{"formula": "WMo2", "sg": "Fd-3m", "xc": "DFT-r2SCAN", "remark": "without LO-TO splitting", "highest phonon wavenumber at q = 0 (without LO–TO splitting) [cm⁻¹]": 389}
{"formula": "KBrF6 (potassium hexafluorobromate(V))", "sg": "R-3", "case": "on the lattice of KClF6", "xc": "r2SCAN+D4", "remark": "without LO-TO splitting", "highest phonon wavenumber at q = 0 (without LO–TO splitting) [cm⁻¹]": 569, "measured": "unstrained KBrF6 (R-3): highest zone-centre phonon = 566 cm⁻¹ (powder, Raman spectroscopy at room temperature)"}